Calculated properties

| Compound | Symmetry | Case | expt. | Method | Remark | Result |
|---|---|---|---|---|---|---|
| monoclinic La3LuO6 | Cm | - | - | PBE | doubtful | hole mass (harmonic mean over directions) 3.284 m_e |
| c-BAs (110) | - | 20.4 Å film | - | r2SCAN | - | surface energy 1.60 J/m² |
| orthorhombic Mo2SeTe3 | Pmn2_1 | nanosheet, 2 layers | - | HSE06 | doubtful | ionization potential 4.91 eV |
| ZnGeAs2 | R3m | - | - | PBE | - | density of states within about 0.4 eV of the Fermi level 0.158 states/eV per atom |
| rhombohedral Cs2PtCl3I3 | R3m | - | - | PBE | without LO-TO splitting | top optical phonon 282 cm⁻¹ |
| GeSi3C3Sn | P3m1 | (11-20) surface, 6.7 Å film | - | r2SCAN | - | ionization potential 4.75 eV |
| orthorhombic IrNiSi2 (100) | Pmn2_1 | 5.2 Å film | - | PBE | - | mean distance to the nearest neighbour 2.311 Å; distance between the film's outermost nuclei 3.425 Å; shortest distance between two atoms 2.269 Å |
| NaZnSb | P4/nmm | - | - | RPBE | - | density of states within about 0.2 eV of the Fermi level 0.065 states/eV per atom |
| Mo4S3Se3Te2 | P3m1 | - | - | PBE0 | - | calculated widest gap near the Fermi level 1.383 eV; calculated gap between filled and empty levels 1.383 eV |
| trigonal Ge5Si2C (11-20) | P3m1 | 5.7 Å film | - | PBE | doubtful | density of states within about 0.2 eV of the Fermi level 0.176 states/eV per atom |
| orthorhombic NiSi (010) | Pmmn | 8.1 Å film | - | r2SCAN | - | density of states within about 0.2 eV of the Fermi level 0.287 states/eV per atom |
| monoclinic ZrWO4 | Pc | - | - | r2SCAN | - | density of states within about 0.4 eV of the Fermi level 0.332 states/eV per atom |
| rhombohedral Sc2AlGaO6 | R3 | - | - | SevenNet-0 (machine-learned potential) | - | volume 10.5 Å³ per atom |
| CsCdBr3 | P63/mmc | (10-10) surface, 6.6 Å film | bulk CsCdBr3 (P63/mmc): optical gap = 4.1 eV (experimental value quoted from earlier work) | HSE06@PBE | - | calculated smallest direct gap 4.330 eV |
| hexagonal ZrWC2 (11-20) | P-6m2 | 6.2 Å film | - | LDA | doubtful: it includes the strain energy of another functional's geometry | surface energy 3.80 J/m² |
| monoclinic CoAl5 | P2/m | neutral Al vacancy (V(Al)) (next to 8 Al and 4 Co), under +2% of biaxial strain in the (001) plane ({111} on the underlying cubic axes), 24-atom cell | - | PBE | - | density of states within about 0.4 eV of the Fermi level 0.469 states/eV per atom |